Calculated properties

Calculations on RbScHgBr6 (space group P312) with HSE06+BSE yield an E_B of the lowest-lying direct exciton of 1.022 eV and an optical gap (lowest bright exciton) of 2.204 eV.
Calculations on W3Ta2Mo7 (space group Immm) with AM05 (remark: doubtful: it includes the strain energy of another functional's geometry) yield a formation enthalpy of -0.08 eV per atom.
With HSE06, we obtain for ordered Ga0.6Al0.4P (space group Imm2, no. 44) (with the lattice vectors of Ga3Al2As5) a computed minimum direct energy gap of 2.276 eV.
With PBEsol, we obtain for ZrAgGa (space group F-43m, no. 216) a frequency of the lowest Γ-point optical mode (negative values denote imaginary frequencies) of 167.1 cm^-1.
With PBEsol, we obtain for Ba2Bi2O2S3 (space group C2/m) (-2.25% biaxial strain in the (100) plane) a frequency of the lowest Γ-point optical mode (negative values denote imaginary frequencies) of 52.10 cm^-1, a relative permittivity ε_r (electronic contribution, averaged over directions) of 8.064 and a polarization-averaged long-wavelength refractive index of 2.840.
Calculations on SrTiPt2 (space group Cmmm, no. 65) with OFR2 yield a DOS near E_F (about ±0.4 eV) of 0.639 states/eV per atom.
With r²SCAN, we obtain for KInS2 (space group R3m, no. 160) a formation enthalpy of -1.12 eV per atom.
Calculations on ordered Mg0.5Zn0.5S (space group Cm, no. 8) with r²SCAN yield a mean atomic volume of 21.1 Å^3/atom.
Calculations on ordered Mg0.75Hg0.25Te (space group P-43m, no. 215) (+3% uniaxial deformation along [001]) with WC yield a frequency of the lowest Γ-point optical mode (negative values denote imaginary frequencies) of 30.64 cm^-1.
Calculations on Ti2AlN (space group R3m, no. 160) with r²SCAN yield a phonon contribution to the basal-plane electrical resistivity at 300 K of 14.74 micro-ohm cm, a c-axis electron-phonon resistivity at 300 K of 34.76 micro-ohm cm, an electron-phonon mass enhancement parameter λ of 0.270 and an electronic MFP λ_e (T = 300 K) of 8.055 nm. In the lab, Ti2AlN (P63/mmc) shows a resistivity of 39 μΩ cm (295 K).
With PBEsol, we obtain for B3N2P (space group Imm2, no. 44) (-0.5% biaxial strain parallel to (100)) a frequency of the lowest Γ-point optical mode (negative values denote imaginary frequencies) of 356.9 cm^-1, an isotropic average of the lattice thermal conductivity tensor at 300 K of 199.3 W/(m K) and a mean κ_lat of the monoisotopic crystal at T = 300 K of 223.1 W/(m K).
Calculations on ScNiAs (space group F-43m) (-1.5% biaxial strain in the (001) plane) with PET-OMat-S (machine-learned potential) yield a strain energy of 5.512 meV per atom and a mean in-plane stress σ_∥ (positive = tensile) of -3.650 GPa.
Calculations on V4CoAg (space group P4/mmm) with r²SCAN yield a mass density of 7.689 g cm⁻³, a mean NN distance of 2.536 Å, an a-axis length of 2.577 Å, a lattice constant c of 12.05 Å and a V-site bond distance averaged over the first neighbor shell of 2.704 Å.
With r²SCAN, we obtain for HfSiC2 (space group R3m, no. 160) (remark: doubtful) an electron effective mass m* of 0.64 m_e.
With PET-MAD-S 1.6 (machine-learned potential), we obtain for CaPb3F8 (space group Pm-3m, no. 221) a mean atomic volume of 16.4 Å^3/atom.
With rMS-RPBEl, we obtain for Al8P7As (space group P3m1) an electron effective mass m* of 0.34 m_e.
With HSE06, we obtain for SrLaAgAl (space group F-43m, no. 216) (remark: without LO-TO splitting) a highest Γ-point phonon frequency of 184 cm^-1.
Calculations on Sr2MnO2Cl2 (space group I4/mmm, no. 139) with SevenNet-l3i5 (machine-learned potential) yield an elastic tensor component C44 of 18.13 GPa, a Poisson's ratio (Voigt–Reuss–Hill average) of 0.296, a longitudinal sound velocity v_l (polycrystalline) of 4.873 km/s, an aggregate shear-wave velocity V_S of 2.625 km/s and a Debye temperature (elastic) of 325.1 K.
Calculations on Ge2SnTe4 (space group C2/m, no. 12) with PBEsol yield a formation enthalpy of -0.10 eV per atom.
With LDA, we obtain for TiVC (space group Cmmm) (remark: doubtful: it includes the strain energy of another functional's geometry) a formation enthalpy of -0.60 eV per atom.
With SCAN, we obtain for W2MoSi6 (space group C222, no. 21) (remark: doubtful: it includes the strain energy of another functional's geometry) a formation enthalpy of -0.28 eV per atom.
With PBE0-1/3, we obtain for ordered ZnS0.5Te0.5 (space group R3m, no. 160) (+3% biaxial strain parallel to (10-10)) a computed minimum direct energy gap of 2.119 eV.
Calculations on ordered Sn0.25Si0.75O2 (space group C2/m, no. 12) with r²SCAN yield an a-axis length of 8.560 Å, a lattice parameter b of 5.666 Å, a lattice constant c of 4.347 Å, a mass density of 5.216 g cm⁻³, a mean NN distance of 1.804 Å and a β (conventional cell) of 91.71 degrees.
With HSE06, we obtain for Cu2CdSnSeSTe2 (space group Cm, no. 8) (remark: doubtful) a computed minimum direct energy gap of 0.523 eV.
With rev-vdW-DF2, we obtain for IrTeBr (space group P3m1) a reciprocal of the direction-averaged inverse hole effective mass of 0.758 m_e, a modulus of rigidity (Hill average) of 18.95 GPa, a VRH Young's modulus of 48.25 GPa, an elastic tensor component C11 of 112.1 GPa and an elastic tensor component C12 of 38.20 GPa.
With r²SCAN, we obtain for hcp Ti (+0.5% uniaxial deformation along [11-20]) a DOS near E_F (about ±0.2 eV) of 0.935 states/eV per atom, a mean Fermi velocity ⟨v_F⟩ of 3.109 10⁵ m/s, a strain energy of 0.195 meV per atom and a σ_uniaxial (tensile > 0) of 0.715 GPa.
With HSE06, we obtain for Ti2RuB2 (space group P4/mbm, no. 127) (remark: doubtful: it includes the strain energy of another functional's geometry) a formation enthalpy of -1.06 eV per atom.
With HSE06, we obtain for Zr3W2AlC2 (space group P3m1, no. 156) a DOS near E_F (about ±0.2 eV) of 0.566 states/eV per atom.
With PET-OMAD-S (machine-learned potential), we obtain for AuPd2Zn (space group P4/mmm, no. 123) a frequency of the lowest Γ-point optical mode (negative values denote imaginary frequencies) of 85.35 cm^-1.
Calculations on CrWCl5F (space group P1, no. 1) with HISS (remark: not the ground state) yield a net spin moment of 0.00 Bohr magnetons per atom.
With MACE-MPA-0 (machine-learned potential), we obtain for Sr2VWO6 (space group Fm-3m, no. 225) (remark: not the ground state) a frequency of the lowest Γ-point optical mode (negative values denote imaginary frequencies) of -137.4 cm^-1.
Calculations on VCr2 (space group C2/m, no. 12) with r2SCAN+rVV10 yield a formation enthalpy of 0.08 eV per atom.